Simulation summary

1. AgZnIn (space group F-43m, no. 216): r²SCAN ρ 7.588 g/cm3, average nearest-neighbour interatomic distance 2.736 Å, unit cell dimension a 6.318 Å, ⟨d⟩ from the Ag site to its 8 NNs 2.736 Å
2. RbZn5 (space group P6/mmm, no. 191): r²SCAN ρ 5.692 g/cm3, average nearest-neighbour interatomic distance 2.781 Å, unit cell dimension a 5.766 Å, lattice parameter c 4.178 Å, mean radius of the first coordination shell around the zinc site 2.742 Å
3. ZnIn3PTeSe3 (space group P1, no. 1): HSE06 ρ 5.173 g/cm3, average nearest-neighbour interatomic distance 2.521 Å, unit cell dimension a 5.920 Å, lattice constant b 7.153 Å, lattice parameter c 7.264 Å, average nearest-neighbor distance around Te (CN = 3) 2.745 Å
4. CuGa3P2S2 (space group P-4m2, no. 115): r²SCAN ρ 4.258 g/cm3, average nearest-neighbour interatomic distance 2.322 Å, unit cell dimension a 3.805 Å, lattice parameter c 10.74 Å, ⟨d⟩ from the Ga site to its 4 NNs 2.339 Å
5. K3RbBr4 (space group Cmmm, no. 65): r²SCAN ρ 2.894 g/cm3, average nearest-neighbour interatomic distance 3.318 Å, unit cell dimension a 9.470 Å, lattice constant b 13.38 Å, lattice parameter c 4.729 Å, ⟨d⟩ from the Br site to its 6 NNs 3.347 Å
6. InAl3Se4 (space group P6_3mc, no. 186): r2SCAN+D3(BJ) ρ 4.091 g/cm3, average nearest-neighbour interatomic distance 2.496 Å, unit cell dimension a 3.805 Å, lattice parameter c 33.14 Å, ⟨d⟩ from the Se site to its 3 NNs 2.496 Å
7. NiAuCu2 (space group R3m, no. 160): r²SCAN ρ 12.18 g/cm3, average nearest-neighbour interatomic distance 2.530 Å, unit cell dimension a 2.689 Å, lattice parameter c 25.02 Å, ⟨d⟩ from the Cu site to its 12 NNs 2.618 Å
8. cubic cesium cadmium chloride, +1.5% isotropic strain within the (001) plane: r²SCAN ρ 3.934 g/cm3, average nearest-neighbour interatomic distance 2.855 Å, shortest center-to-vertex distance in the Cl coordination polyhedron 2.604 Å, longest Cl bond length in the first coordination shell 2.669 Å, relative change in the (001) interplanar spacing -0.975 % [expt.: unstrained CsCdCl3 (P63/mmc): density 3.96 g/cm³ (single crystal, measured density)]
9. NaRhGa (space group P4/nmm, no. 129): GGA-PBEsol ρ 5.322 g/cm3, average nearest-neighbour interatomic distance 2.633 Å, unit cell dimension a 4.323 Å, lattice parameter c 6.531 Å, ⟨d⟩ from the Na site to its 9 NNs 3.159 Å
10. BeCu2 (space group I4/mmm): r²SCAN ρ 7.410 g/cm3, average nearest-neighbour interatomic distance 2.298 Å, unit cell dimension a 2.679 Å, lattice parameter c 8.502 Å, ⟨d⟩ from the Cu site to its 4 NNs 2.298 Å
11. MgAlPSe (space group R3m, no. 160): r²SCAN ρ 2.897 g/cm3, average nearest-neighbour interatomic distance 2.444 Å, unit cell dimension a 3.983 Å, lattice parameter c 20.18 Å, ⟨d⟩ from the Mg site to its 4 NNs 2.530 Å
12. Ca5S4Se (space group I4/mmm, no. 139): r²SCAN ρ 2.841 g/cm3, average nearest-neighbour interatomic distance 2.846 Å, unit cell dimension a 4.070 Å, lattice parameter c 28.76 Å, ⟨d⟩ from the Ca site to its 6 NNs 2.877 Å
13. BeAg2TiO4 (space group I-42m, no. 121): r²SCAN ρ 5.815 g/cm3, average nearest-neighbour interatomic distance 1.853 Å, unit cell dimension a 4.186 Å, lattice parameter c 10.97 Å, ⟨d⟩ from the O site to its 4 NNs 2.046 Å
14. V3Mo (space group Fm-3m, no. 225): r²SCAN ρ 7.491 g/cm3, average nearest-neighbour interatomic distance 2.616 Å, unit cell dimension a 6.042 Å, ⟨d⟩ from the Mo site to its 8 NNs 2.616 Å
15. pyrite-type PtBi2 (space group Pa-3): r²SCAN ρ 13.13 g/cm3, average nearest-neighbour interatomic distance 2.799 Å, unit cell dimension a 6.769 Å, mean radius of the first coordination shell around the bismuth site 2.799 Å [expt.: density 13.526 g/cm³ (pyrite, 298 K), a = 6.696 Å (cubic beta phase, single crystal, X-ray diffraction)]
16. HfV3C2N2 (space group P3m1, no. 156): r²SCAN ρ 8.025 g/cm3, average nearest-neighbour interatomic distance 2.119 Å, unit cell dimension a 2.971 Å, lattice parameter c 10.38 Å, ⟨d⟩ from the V site to its 6 NNs 2.113 Å
17. Sr3CaPb2Sn2O12 (space group P1): r²SCAN ρ 6.911 g/cm3, average nearest-neighbour interatomic distance 2.155 Å, unit cell dimension a 5.746 Å, lattice constant b 5.862 Å, lattice parameter c 8.179 Å, average nearest-neighbor distance around Sr (CN = 8) 2.673 Å
18. AlB2P3 (space group P3m1): r²SCAN ρ 2.711 g/cm3, average nearest-neighbour interatomic distance 2.029 Å, unit cell dimension a 3.409 Å, lattice parameter c 8.614 Å, mean radius of the first coordination shell around the phosphorus site 2.041 Å
19. Co3PtSi8 (space group Pm-3m, no. 221): r²SCAN ρ 6.217 g/cm3, average nearest-neighbour interatomic distance 2.326 Å, unit cell dimension a 5.421 Å, average nearest-neighbor distance around Co (CN = 8) 2.315 Å, average nearest-neighbor distance around Pt (CN = 8) 2.452 Å
20. 3C-silicon carbide, +1% isotropic strain within the (110) plane: r²SCAN ρ 3.166 g/cm3, average nearest-neighbour interatomic distance 1.892 Å, shortest center-to-vertex distance in the Si coordination polyhedron 1.892 Å, longest Si bond length in the first coordination shell 1.903 Å, relative change in the (110) interplanar spacing -0.258 % [expt.: unstrained SiC (β, cubic, F-43m): density 3.21 g/cm³ (theoretical)]
21. RhBiS (space group P2_13, no. 198): HSE06 ρ 9.871 g/cm3, average nearest-neighbour interatomic distance 2.504 Å, unit cell dimension a 6.140 Å, average nearest-neighbor distance around S (CN = 4) 2.490 Å [expt.: density 9.88 g/cm³ (pyrite-type derivative, 298 K, X-ray density), a = 6.138 Å (pyrite-type derivative, 298 K)]
22. CaZn2GeSi (space group I-4m2, no. 119): r²SCAN ρ 4.835 g/cm3, average nearest-neighbour interatomic distance 2.623 Å, unit cell dimension a 4.154 Å, lattice parameter c 10.81 Å, ⟨d⟩ from the Ge site to its 8 NNs 2.749 Å
23. VNb3 (space group Fm-3m, no. 225): r²SCAN ρ 8.111 g/cm3, average nearest-neighbour interatomic distance 2.799 Å, unit cell dimension a 6.463 Å, ⟨d⟩ from the V site to its 8 NNs 2.799 Å
24. ScBi2SbS6 (space group P1): r²SCAN ρ 4.874 g/cm3, average nearest-neighbour interatomic distance 2.552 Å, unit cell dimension a 8.099 Å, lattice constant b 8.126 Å, lattice parameter c 8.152 Å, average nearest-neighbor distance around Bi (CN = 6) 2.867 Å
25. GaIn4P2As3 (space group I-4m2, no. 119): r²SCAN ρ 5.179 g/cm3, average nearest-neighbour interatomic distance 2.555 Å, unit cell dimension a 4.189 Å, lattice parameter c 29.82 Å, ⟨d⟩ from the In site to its 4 NNs 2.606 Å
26. Nb2Ta3 (space group C2/m, no. 12): r²SCAN ρ 13.41 g/cm3, average nearest-neighbour interatomic distance 2.839 Å, unit cell dimension a 13.63 Å, lattice constant b 4.664 Å, lattice parameter c 2.868 Å, β (conventional cell) 98.28 degrees
27. Cd3Zn2SeS3Te (space group Cm, no. 8): HSE06 ρ 5.040 g/cm3, average nearest-neighbour interatomic distance 2.472 Å, unit cell dimension a 21.80 Å, lattice constant b 4.147 Å, lattice parameter c 5.827 Å, β (conventional cell) 105.4 degrees
28. AlInS3 (space group Cc, no. 9): HSE06 ρ 2.883 g/cm3, average nearest-neighbour interatomic distance 2.276 Å, unit cell dimension a 10.03 Å, lattice constant b 9.841 Å, lattice parameter c 7.161 Å, β (conventional cell) 129.2 degrees
29. LiAgGa2S4 (space group I-4, no. 82): r²SCAN ρ 3.822 g/cm3, average nearest-neighbour interatomic distance 2.337 Å, unit cell dimension a 5.672 Å, lattice parameter c 10.33 Å, ⟨d⟩ from the S site to its 4 NNs 2.390 Å
30. RuPdP (space group P4/nmm): r²SCAN ρ 8.948 g/cm3, average nearest-neighbour interatomic distance 2.256 Å, unit cell dimension a 3.923 Å, lattice parameter c 5.751 Å, ⟨d⟩ from the Ru site to its 4 NNs 2.298 Å
31. Lu2Co2Al (space group Immm, no. 71): r²SCAN ρ 9.607 g/cm3, average nearest-neighbour interatomic distance 2.571 Å, unit cell dimension a 3.946 Å, lattice constant b 5.352 Å, lattice parameter c 8.099 Å, ⟨d⟩ from the Co site to its 10 NNs 2.728 Å
32. CdHgSeS (space group Cc, no. 9): r²SCAN ρ 6.427 g/cm3, average nearest-neighbour interatomic distance 2.580 Å, unit cell dimension a 8.523 Å, lattice constant b 8.522 Å, lattice parameter c 7.385 Å, β (conventional cell) 125.2 degrees